We ran PBE on a 2D slab of Al$_2$SeS and found that its ionization energy is 6.0 eV.
We ran PBE on a slab cut parallel to the (100) plane of HfTiO$_4$ (about 8 Å thick) and found that its ionization energy is 6.8 eV.
When a 2D slab of Sn$_2$SSe (space group Amm2) (2 layers) is calculated with r2SCAN+rVV10 (remark: doubtful), the ionization energy is 4.5 eV.
We ran PBEsol on the (11-20) surface of SnC (space group P3m1) (3.5 Å film) and found that its ionization energy is 4.1 eV.
When a two-dimensional structure of S1 Sb2 Se1 Te1 (space group No. 160) (thickness of 2 layers) is calculated with PBE+D2 (remark: doubtful), the ionization energy is 5.9 eV.
When a sheet of 3R-WS2 (space group R3m) (2 layers) is calculated with HSE06@PBE (remark: doubtful), the ionization energy is 5.5 eV. In the lab, WS2 (R3m) shows an ionisation energy of 5.74 eV (film, 1 layer).
We ran PBEsol on the (100) surface of Ga$_3$AsSb$_2$ (space group I-4m2) (8.4 Å film) and found that its ionization energy is 4.6 eV.
We ran r2SCAN on a 2D slab of ZnBi$_2$Se$_4$ and found that its ionization energy is 5.7 eV.